When BaMnSbBi in I4/mmm, #139 is calculated with DFT (LDA) (remark: doubtful: it includes the strain energy of another functional's geometry), the ΔHf is -0.40 eV atom⁻¹.
When Nb2Se5 in I4/mmm, #139 (at 2 GPa) is calculated with AM05, the volume per atom is 37.5 Å^3/atom.
We ran rSCAN on InS (indium monosulfide) in R3m, #160 and found that its theoretical min. direct gap is 1.107 eV. Experiment gives InS (Pnnm) a smallest direct gap of 2.44 eV (single crystal, 300 K, optical measurements).
When SrF2 (strontium fluoride) in Pnma, #62 is calculated with DFT-PBE, the hole effective mass mh* harmonically averaged over directions is 2.268 m0.